First-principles data

crystal	space group	case	lab value	theory	result
ordered CoGe0.25Si0.75	R3	+1.5% biaxial strain in (0001), no Poisson relaxation	-	PBEsol	energy relative to the unstrained cell 7.773 meV/atom; mean in-plane stress, positive in tension 7.225 GPa
CoFeNi2	P4mm	-1% uniaxial strain along [001]	-	PBE	calculated band gap 0.00 eV
MnFe2	Fmmm	+1.5% shear strain between [001] and [100]	-	PBE	calculated band gap 0.00 eV
Al3NPSb	P3m1	-	-	LDA	volume 18.7 Å³ per atom
ordered Sr0.5Ca0.5CuO2	P4/mmm	-	-	AM05	density of states within about 0.2 eV of the Fermi level 0.185 states/eV per atom
hexagonal germanium(IV) oxide	-	-	a = 4.987, c = 5.652 Å (alpha-quartz type, 300 K, diffraction), density = 4.228 g/cm³ (hexagonal, α-quartz type)	PBE	lattice constant a 5.086 Å; lattice constant c 5.787 Å; density 4.021 g/cm³; mean distance to the nearest neighbour 1.780 Å; shortest distance from Ge to another atom 1.780 Å
Ca2AgSn	Amm2	+1.2% biaxial strain in the (100) plane	-	PBEsol	longest distance from Sn to its first shell of neighbours 3.301 Å; strain normal to the (100) plane -0.684 %
titanium orthosilicate (TiSiO4)	P2	-	-	r2SCAN0	calculated smallest direct gap 6.864 eV